Crystal  Symmetry  Case  Method  Remark  Result  experiment
LiAg$_{2}$Si  Fm$\bar{3}$m  -  DFT-r2SCAN  -  minimum optical phonon frequency ω$_{min}$ at the Γ point (imaginary modes negative) 96.31 cm^-1; electron-phonon coupling constant λ 0.376; electron mean free path at 300 K 13.34 nm  -
Y2AlInO6  Cm  -  DFT (LDA)  -  calculated E$_{gap}$ 2.68 eV  -
Ta$_{3}$Pd  Pm$\bar{3}$n  -  DFT-HSE06  -  density of states N(E) averaged over approximately E$_{F}$ ± 0.2 eV 0.772 states/eV per atom  -
GaAlB$_{3}$N$_{5}$  R3m  under an applied pressure of 10 GPa  DFT-r2SCAN  without LO-TO splitting  ω$_{max}$(Γ) 1272 cm^-1  -
Sr2PbO4-type dicadmium stannate  -  [001]–[010] shear strain: +3.6%  DFT-HSE06  without LO-TO splitting  ω$_{max}$(Γ) 625 cm^-1  -
ScInN2  R3m  -  DFT-r2SCAN  -  minimum optical phonon frequency ω$_{min}$ at the Γ point (imaginary modes negative) 68.80 cm^-1  -
Si$_{3}$C  R$\bar{3}$m  -  GFN1-xTB (tight binding)  -  atomic volume 16.3 A^3/atom  -
BaCdCu$_{2}$P$_{2}$  P$\bar{3}$m1  using the BaMgCu$_{2}$P$_{2}$ cell parameters  WC  -  calculated E$_{gap}$ 0.00 eV  -
Gd$_{2}$In$_{2}$Se$_{5}$S  Cm  -  rVV10  -  total magnetic moment per atom 1.40 μB/atom  -
Ba$_{2}$Cd$_{3}$AgGe$_{4}$  C222  -  vdW-DF3-opt1  -  heat of formation -0.42 eV/atom  -
MnPt3O6  Cmmm  -  DFT-PBEsol  not the ground state  calculated E$_{gap}$ 0.00 eV  -
TaNbS2Se2  P3m1  -  rVV10  -  atomic volume 21.6 A^3/atom  -
Sc$_{2}$GeC  R3m  -  DFT-HSE06  -  heat of formation -0.73 eV/atom  -
SrV2PdO8  P-3  -  LDA+U  -  atomic volume 12.6 A^3/atom  -
Ta$_{2}$TiCo$_{9}$  P$\bar{3}$m1  biaxial ε$_{∥}$ = +1.5%, (0001) plane  DFT-HSE06  -  density of states N(E) averaged over approximately E$_{F}$ ± 0.4 eV 0.266 states/eV per atom; strain-induced change in total energy 9.126 meV atom⁻¹; average in-plane stress (tensile positive) 8.305 GPa  -
Ir2Au  I4/mmm  -  r2SCAN+SOC  -  density of states N(E) averaged over approximately E$_{F}$ ± 0.2 eV 1.044 states/eV per atom; average Fermi velocity 3.385 10⁵ m/s  -
Mg$_{6}$Te$_{5}$S  P31m  -  TPSS  -  hole eff. mass (directional harmonic avg.) 0.549 m_0  -
NOCl  P21/c  at 6 GPa  HSE12  -  calculated E$_{gap}$ 2.91 eV  -
Zr$_{4}$AlN$_{3}$  Pm$\bar{3}$m  -  DFT-PBEsol  -  K$_{0}$ 187 GPa  -
Zn$_{5}$S$_{2}$SeTe$_{2}$  Cm  -  Stillinger-Weber (force field)  -  Voigt–Reuss–Hill shear modulus 34.19 GPa; aggregate Young's modulus Y (VRH) 90.27 GPa; Poisson's ratio ν$_{H}$ in the Hill approximation 0.320; speed of sound (longitudinal, polycrystalline) 5.063 km s⁻¹; transverse sound velocity v$_{t}$ of the polycrystalline aggregate 2.604 km s⁻¹; Debye temperature from elastic constants 301.5 K  -
Heusler HfCo$_{2}$Sn  -  -  HISS  -  density of states N(E) averaged over approximately E$_{F}$ ± 0.2 eV 0.326 states/eV per atom; degree of spin polarisation around E$_{F}$ -52.17 %; largest on-site spin moment 1.548 μB  -
γ-magnesium orthogermanate  -  -  SevenNet-l3i5 (machine-learned potential)  -  atomic volume 10.4 A^3/atom  volume 10.01 Å³/atom (diffraction)
coesite (SiO2)  C2/c  -  DFT-r2SCAN  -  atomic volume 11.5 A^3/atom  volume 11.38 Å³/atom (diffraction)
ZnSiAs$_{2}$ (zinc silicon diarsenide)  R3m  biaxial ε$_{∥}$ = -2%, (11$\bar{2}$0) plane  PET-MAD-S 1.6 (machine-learned potential)  without LO-TO splitting  ω$_{max}$(Γ) 464 cm^-1  -
cubic perovskite BaFeO$_{3}$  -  -  DFT-PBEsol  -  minimum optical phonon frequency ω$_{min}$ at the Γ point (imaginary modes negative) 172.3 cm^-1  -
2H-aluminum monophosphide  -  biaxial ε$_{∥}$ = +1.6%, (0001) plane  GLLB-SC  -  calculated E$_{gap}$ 3.20 eV  unstrained AlP (phase not stated): band gap 2.45 eV (approximate)
Zr2InAl  P4/mmm  -  DFT (LDA)  -  density of states N(E) averaged over approximately E$_{F}$ ± 0.2 eV 0.699 states/eV per atom; average Fermi velocity 4.155 10⁵ m/s  -
MgHfAg4  Cmmm  -  DFT-r2SCAN  -  atomic volume 18.0 A^3/atom  -
Ta$_{2}$AuMg  P4/mmm  -  PET-OMat-S (machine-learned potential)  -  minimum optical phonon frequency ω$_{min}$ at the Γ point (imaginary modes negative) 81.33 cm^-1  -
Al$_{3}$PAs$_{2}$  I$\bar{4}$m2  biaxial ε$_{∥}$ = -0.8%, (110) plane  PBEsol0  -  calculated minimum direct energy gap 3.130 eV  -
Au$_{3}$NbTe$_{4}$  P$\bar{4}$3m  -  PET-MAD-S 1.6+D3(BJ) (machine-learned potential)  -  K$_{0}$ 38 GPa  -
EuOF (europium oxide fluoride)  R$\bar{3}$m  -  DFT-PBEsol  -  atomic volume 13.8 A^3/atom  -